Computed values

Crystal  Space group  Case  expt.  Functional  Remark  Result
pyrite-type zinc peroxide  -  Mg at the Zn position, 25% Mg  ZnO2 (Pa-3): band gap = 4.6 eV (nanostructure, optical absorption)  evGW@r2SCAN  -  computed largest spacing between adjacent energy levels near the Fermi level 6.805 eV; computed occupied-unoccupied gap 6.805 eV
BaWO4  C2/c  Ir substituting for W, 1 in 4  -  DFT-HSE06  -  computed largest spacing between adjacent energy levels near the Fermi level 1.832 eV; computed occupied-unoccupied gap 1.832 eV; total spin magnetic moment of the cell 1 μ_B; largest local spin magnetic moment μ_spin 0.398 μ_B
Mg3N2  Ia-3  -  band gap = 2.8 eV  DFT-HSE06  -  computed largest spacing between adjacent energy levels near the Fermi level 2.777 eV; computed occupied-unoccupied gap 2.777 eV
BeO (beryllium oxide)  P4₂/mnm  -  BeO (wurtzite, P63mc): band gap = 10.63 eV (77 K, direct)  DFT-r2SCAN  -  computed largest spacing between adjacent energy levels near the Fermi level 8.049 eV; computed occupied-unoccupied gap 8.049 eV
Y₂Sc₄O₉  Cm  neutral O interstitial, 30-atom cell  -  r2SCAN+D3(BJ)-ATM  -  computed largest spacing between adjacent energy levels near the Fermi level 3.861 eV; computed occupied-unoccupied gap 3.861 eV
Cd₄Zn₂S₅Te  P3m1  Li at the Zn position (next to 4 S), 1 in 6  -  DFT-r2SCAN  -  computed largest spacing between adjacent energy levels near the Fermi level 1.345 eV; computed occupied-unoccupied gap 0.000 eV
Ag₂Ga₂Se₃Te  C2  -  -  DFT-HSE06  -  computed largest spacing between adjacent energy levels near the Fermi level 1.334 eV; computed occupied-unoccupied gap 1.334 eV
NaBiZr₂O₆  R3  Pb at the Bi position, 1 in 4  -  DFT-r2SCAN  -  computed largest spacing between adjacent energy levels near the Fermi level 2.845 eV; computed occupied-unoccupied gap 0.448 eV
Sn₅S₈Se₂  P3̄m1  -  SnS1.6Se0.4 (alloy, P-3m1): band gap = 1.9 eV (300 K, piezoreflectance)  rVV10  -  computed largest spacing between adjacent energy levels near the Fermi level 0.650 eV; computed occupied-unoccupied gap 0.650 eV
roquesite (copper indium sulfide)  -  Sb at the In position, 1 in 8  undoped CuInS2 (chalcopyrite, I-42d): band gap = 1.53 eV (300 K)  DFT-HSE06  -  computed largest spacing between adjacent energy levels near the Fermi level 0.976 eV; computed occupied-unoccupied gap 0.976 eV
K2LiBO3  C2  neutral H interstitial, 28-atom cell  -  DSH  -  computed largest spacing between adjacent energy levels near the Fermi level 4.423 eV; computed occupied-unoccupied gap 2.995 eV; total spin magnetic moment of the cell 1 μ_B; largest local spin magnetic moment μ_spin 0.157 μ_B
Hf₃S₄Se₂  -  vanadium at the Hf position in a sheet, 1 in 12  -  HISS  doubtful: the cell isn't fully relaxed  computed largest spacing between adjacent energy levels near the Fermi level 1.544 eV; computed occupied-unoccupied gap 1.544 eV; total spin magnetic moment of the cell 1 μ_B; largest local spin magnetic moment μ_spin 1.091 μ_B
Ni2GeO4  I41/amd  In substituting for Ge, 1 in 4  -  r2SCANh  -  computed largest spacing between adjacent energy levels near the Fermi level 1.987 eV; computed occupied-unoccupied gap 0.000 eV; total spin magnetic moment of the cell 15 μ_B; largest local spin magnetic moment μ_spin 1.692 μ_B
B20 RuGe  -  Sn at the Ge position, 6.25% Sn  undoped RuGe (B20 cubic, P213): band gap = 0.15 eV (ceramic, electrical resistivity)  HSE03  -  computed largest spacing between adjacent energy levels near the Fermi level 0.381 eV; computed occupied-unoccupied gap 0.381 eV
CdGa4O7  C2/c  Hg substituting for Ga (site 2 of 2), 1 in 8  -  DFT-HSE06  -  computed largest spacing between adjacent energy levels near the Fermi level 1.663 eV; computed occupied-unoccupied gap 1.436 eV; total spin magnetic moment of the cell 1 μ_B; largest local spin magnetic moment μ_spin 0.546 μ_B
AlSeI  C2/m  Cl at the I position, 1 in 12  -  HSE06+D3(BJ)  -  computed largest spacing between adjacent energy levels near the Fermi level 2.767 eV; computed occupied-unoccupied gap 2.767 eV
In₃Ga₅Se₆S₂  P3m1  neutral In vacancy (site 1 of 3), 48-atom cell  -  HSE06+D3(BJ)  doubtful: the k-mesh, or the interpolation on it, may be too coarse  computed largest spacing between adjacent energy levels near the Fermi level 1.110 eV
YTl2GaI6  R3  -  -  DFT-HSE06  -  computed largest spacing between adjacent energy levels near the Fermi level 3.315 eV; computed occupied-unoccupied gap 3.315 eV
SeS (selenium monosulfide)  P2₁2₁2₁  Cl at the S position (site 2 of 2), 1 in 16  -  HSE06+D3(BJ)  -  computed largest spacing between adjacent energy levels near the Fermi level 1.535 eV; computed occupied-unoccupied gap 1.535 eV; total spin magnetic moment of the cell 1 μ_B; largest local spin magnetic moment μ_spin 0.431 μ_B
Ga₃AlSeTe₅  Cm  As at the Te position (site 2 of 5), 1 in 15  -  DFT-PBEsol  -  computed largest spacing between adjacent energy levels near the Fermi level 0.706 eV; computed occupied-unoccupied gap 0.000 eV
Cs₅Nb₂S₄Br₉  Immm  neutral Nb interstitial, 40-atom cell  -  DD-r2SCANH  -  computed largest spacing between adjacent energy levels near the Fermi level 2.541 eV; computed occupied-unoccupied gap 2.541 eV; total spin magnetic moment of the cell 1 μ_B; largest local spin magnetic moment μ_spin 0.584 μ_B
BeZnS₂  Pna2₁  Al at the Zn position, 1 in 8  -  DFT-r2SCAN  -  computed largest spacing between adjacent energy levels near the Fermi level 3.820 eV; computed occupied-unoccupied gap 0.000 eV
Pb₇S₃Se₂Te₂  P1  I at the Se position (site 2 of 2), 1 in 4  -  DFT-HSE06  -  computed largest spacing between adjacent energy levels near the Fermi level 0.909 eV; computed occupied-unoccupied gap 0.000 eV
Cd₂Zn₃Te₅  R3m  -  Cd0.4Zn0.6Te (alloy, zincblende, F-43m): optical gap = 1.7 eV (film, direct, thermally evaporated, annealed at 400 C in Ar, UV-VIS-NIR spectroscopy)  DD-r2SCANH  -  computed largest spacing between adjacent energy levels near the Fermi level 1.968 eV; computed occupied-unoccupied gap 1.968 eV
CsAgPSe₃  P2₁/c  neutral Se vacancy (site 2 of 3), 24-atom cell  undoped CsAgPSe3 (P21/c): band gap = 2.55 eV (powder, 295 K, diffuse reflectance)  DFT-PBEsol  -  computed largest spacing between adjacent energy levels near the Fermi level 1.552 eV; computed occupied-unoccupied gap 1.552 eV
hexagonal WO3  P6/mmm  Pt substituting for W, 11.1% Pt  WO3 (hexagonal, P6/mmm): optical gap = 3.17 eV (nanostructure, hydrothermal nanosheet film grown with 20% ethanol, UV-Vis Tauc plot)  CAM-B3LYP  doubtful: the run may have ended in a false, metastable or unconverged electronic or spin state  computed largest spacing between adjacent energy levels near the Fermi level 0.845 eV; computed occupied-unoccupied gap 0.000 eV; largest local spin magnetic moment μ_spin 0.593 μ_B
MgZn₅S₅Se  P3m1  neutral antisite Se on the S sublattice (site 5 of 5), 48-atom cell  -  DFT-PBEsol  -  computed largest spacing between adjacent energy levels near the Fermi level 1.585 eV; computed occupied-unoccupied gap 1.585 eV
Sn2As2Te5  P-3m1  I substituting for Te (next to 3 As), 1 in 20  -  DFT-HSE06  -  computed largest spacing between adjacent energy levels near the Fermi level 0.348 eV; computed occupied-unoccupied gap 0.000 eV
K2Mg3SiP4  C2  Cu substituting for Mg (site 1 of 3), 1 in 9  -  DFT-HSE06  -  computed largest spacing between adjacent energy levels near the Fermi level 1.721 eV; computed occupied-unoccupied gap 0.000 eV
In3GaTeS3  Pm  Sn substituting for In (next to 1 In and 3 S), 8.33% Sn  -  DFT-HSE06  -  computed largest spacing between adjacent energy levels near the Fermi level 1.387 eV; computed occupied-unoccupied gap 0.000 eV
InGaAl₂Sb₄  I4̄  -  -  HSE12s  doubtful: the step to a band edge, which was taken from another method's bands, may not hold here  computed largest spacing between adjacent energy levels near the Fermi level 1.302 eV; computed occupied-unoccupied gap 1.302 eV
brownmillerite barium indate  -  -  optical gap = 2.94 eV (at an unstated temperature, by diffuse reflectance spectroscopy, on a polycrystal)  PBE0  -  computed largest spacing between adjacent energy levels near the Fermi level 2.986 eV; computed occupied-unoccupied gap 2.986 eV